DFT results

[DFT (r2SCAN)] HfPt2Au [P4/mmm, #123] (remark: without LO-TO splitting): highest Γ-point phonon frequency = 147 cm^-1
[hybrid DFT (HSE06)] MnPt5 [Cmmm, #65], (010)-plane biaxial strain: +1%: magnetic moment = 1.0 μB/atom
[MACE-MPA-0 (machine-learned potential)] Y2ZrZn [P4mm, #99] (remark: without LO-TO splitting): highest Γ-point phonon frequency = 140 cm^-1
[revTPSS] RbAgS [P4/nmm, #129]: formation energy = -0.6 eV atom⁻¹
[DFT-LDA] HgTe [P42/mnm]: volume = 35 Å³/atom; vs expt.: HgTe (F-43m): volume 34.01 Å³/atom (diffraction)
[r²SCAN+D3(BJ)-ATM] LiScTe2 [P-3m1, #164]: static dielectric constant = 20
[PET-OMat-S (machine-learned potential)] ZrNb3C4 [Pmmm]: formation energy = -0.6 eV atom⁻¹
[hybrid DFT (HSE06)] BeZnSeTe [R3m]: calculated E_gap = 2.4 eV
[DFT (r2SCAN)] NiCoO2 [R-3m, #166], lattice fixed to that of PtCoO2: magnetic moment = 0.2 μB/atom
[hybrid DFT (HSE06)] NaTlSSe [I2_12_12_1, #24]: formation energy = -0.6 eV atom⁻¹
[PET-OMat-S (machine-learned potential)] TiNbMoSi [P4mm, #99]: lowest ω_opt(Γ) (< 0 if imaginary) = 151.9 cm^-1
[MACE-MPA-0 (machine-learned potential)] B3Al3P2Sb4 [P3m1] (remark: doubtful: it relaxed to a cell whose proportions differ from the given one's by over 8%; without LO-TO splitting): highest Γ-point phonon frequency = 560 cm^-1